Computed values

Within r2SCAN, Sc2C (P-3m1) is found to have a cell volume per atom of 18.1 Å3/atom.
ReO3 (Cmcm) was studied in r2SCAN, where its cell volume per atom equals 12.6 Å3/atom. Experiment gives ReO3 (Pm-3m) a volume of 13.02 Å³/atom (diffraction).
NiCd (P4/mmm) was studied in r2SCAN, where its cell volume per atom equals 14.7 Å3/atom. Experimentally, NiCd (Fd-3m) has a volume of 15.39 Å³/atom (diffraction).
TlSbS2 (P21/m) was studied in r2SCAN+rVV10, where its cell volume per atom equals 25.6 Å3/atom. Experimentally, TlSbS2 (P-1) has a volume of 26.66 Å³/atom (diffraction).
Within r2SCAN+U, NiF4 (I41md) is found to have a cell volume per atom of 10.7 Å3/atom.
Na3TaO4 (C2/m) was studied in HSE06, where its cell volume per atom equals 12.3 Å3/atom.
Within r2SCAN+rVV10, P4S5 (P21/m) is found to have a cell volume per atom of 23.0 Å3/atom. In the lab, it shows a volume of 23.20 Å³/atom (diffraction).
Cu2SeI (P-3m1) was studied in r2SCAN, where its cell volume per atom equals 23.5 Å3/atom.